Simulation summary

| compound | space group | system | functional | remark | result | experimental value |
|---|---|---|---|---|---|---|
| AgInPdRe | #216 | constrained to the MnPdAgIn lattice | DFT-PBEsol | - | density of states at the Fermi level 0.643 states/eV per atom; mean Fermi velocity 3.938 10⁵ m/s; spin polarisation near the Fermi level -4.64 %; largest spin moment on one atom 1.516 μB | - |
| MoO<sub>3</sub> | #63 | +2.4% uniaxial deformation along [001] | mBJ | - | calculated smallest direct gap 1.539 eV | MoO3 (orthorhombic alpha-MoO3, Pnma): smallest direct gap 3.2 eV (nanostructure, diffuse reflectance spectroscopy) |
| InGaAlN3 | P3m1 | +1.5% biaxial strain in the (11-20) plane | DFT-PBE | without LO-TO splitting | top optical phonon 605 cm-1 | - |
| NbSi<sub>6</sub>W<sub>2</sub> | #21 | - | DFT-PBEsol | - | density 8.518 g/cm³; mean distance to the nearest neighbour 2.543 Å; lattice constant a 4.671 Å; lattice constant b 8.038 Å; lattice constant c 6.533 Å; mean distance from the Si site to its 10 nearest neighbours 2.635 Å | - |
| moncheite (PtTe<sub>2</sub>) | - | - | r2SCAN+rVV10 | - | volume 25.1 Å³/atom | volume 24.43 Å³/atom (diffraction) |
| N<sub>3</sub>Nb<sub>2</sub>Ti | #139 | +1% uniaxial deformation along [110] | DFT-PBE | - | lattice constant a 3.104 Å; lattice constant c 13.07 Å; density 7.272 g/cm³; mean distance to the nearest neighbour 2.147 Å; shortest distance from N to its first shell of neighbours 2.109 Å; longest distance from N to its first shell of neighbours 2.229 Å | - |
| Zr3SiO8 | P-43m | +1.2% uniaxial strain along [110] | GLLB-SC | doubtful | hole mass (harmonic mean over directions) 3.549 m_e | - |
| NaSn<sub>5</sub> | #113 | - | LDA (VWN) | - | calculated band gap 0.00 eV | - |
| CdSeSnTe | #31 | constrained to the SnGeSeTe lattice | rev-vdW-DF2 | - | mean distance to the nearest neighbour 2.792 Å; mean distance from the Cd site to its 3 nearest neighbours 3.002 Å | - |
| AlBN2 | P3m1 | - | PET-OMAD-S (machine-learned potential) | - | energy of formation -1.06 eV/atom | - |
| AlAs<sub>6</sub>In<sub>5</sub> | #156 | biaxial ε<sub>∥</sub> = -0.75%, (0001) plane | PET-MAD-S 1.6+D3(BJ) (machine-learned potential) | - | energy relative to the unstrained cell 1.212 meV/atom; mean in-plane stress, positive in tension -0.949 GPa | - |
| BiNaO<sub>2</sub> | #166 | - | MACE-MPA-0 (machine-learned potential) | - | lowest optical phonon at the zone centre (negative if imaginary) -95.69 cm⁻¹ | - |
| Si clathrate VIII | - | under an applied pressure of 2 GPa | GLLB-SC | - | calculated smallest direct gap 2.351 eV | Si (diamond, Fd-3m) at ambient pressure: smallest direct gap 3.4 eV (approximate) |
| AlLu<sub>4</sub>NbO<sub>10</sub> | #9 | - | SevenNet-0+D3(BJ) (machine-learned potential) | - | energy of formation -3.35 eV/atom | - |
| HfO<sub>8</sub>SiSn<sub>2</sub> | #65 | - | HSE06@PBE | - | calculated band gap 4.07 eV | - |
| BiCrO<sub>4</sub> | #63 | - | DFT-PBE | - | energy of formation -1.35 eV/atom | - |
| MoReSe<sub>4</sub> | #187 | constrained to the MoReS<sub>4</sub> lattice | DFT (LDA) | - | density of states at the Fermi level 0.524 states/eV per atom | - |
| Cu<sub>4</sub>RbS<sub>3</sub> | #123 | - | DFT-PBE | - | volume 18.4 Å³/atom | - |
| Fe<sub>2</sub>MnNi<sub>6</sub>Pt<sub>3</sub> | #25 | - | DFT-PBEsol | - | volume 12.0 Å³/atom | - |
| hcp Co | P63/mmc | - | DFT (LDA) | - | volume 10.0 Å³/atom | volume 11.07 Å³/atom (diffraction) |
| AsNa<sub>3</sub> | #194 | - | r2SCAN+rVV10 | - | volume 24.2 Å³/atom | volume 25.17 Å³/atom (diffraction) |
| MoS<sub>4</sub>Ta | #187 | biaxial ε<sub>∥</sub> = +0.5%, (0001) plane | PBE+D3(BJ) | without LO-TO splitting | top optical phonon 444 cm-1 | - |
| bixbyite-type O<sub>3</sub>V<sub>2</sub> | - | - | DFT-r2SCAN | - | calculated band gap 0.00 eV | O3V2 (monoclinic, antiferromagnetic insulator, C2/c): band gap 0.75 eV (single crystal, optical conductivity) |
| ordered MoS<sub>1.5</sub>Se<sub>0.5</sub> | #156 | - | rev-vdW-DF2 | - | energy of formation -0.94 eV/atom | - |